Calculated properties

Pb$_2$TaTiO$_6$ (No. 225) was studied in DFT-PBE, where its theoretical band gap equals 0.00 eV.

Within hybrid DFT (HSE06), Pb2HfTiO6 (I4/m) (+0.8% biaxial strain in the (001) plane) is found to have a theoretical band gap of 3.47 eV.

Within HSE06@PBE, Bi$_2$YLuO$_6$ (No. 156) is found to have a theoretical band gap of 3.35 eV.

ordered In$_{0.5}$Ga$_{0.5}$P (No. 31) (-1% uniaxial strain along [100]) was studied in GLLB-SC, where its theoretical band gap equals 1.95 eV. In experiments on unstrained In0.5Ga0.5P (alloy, F-43m), the band gap is 1.9 eV (295 K).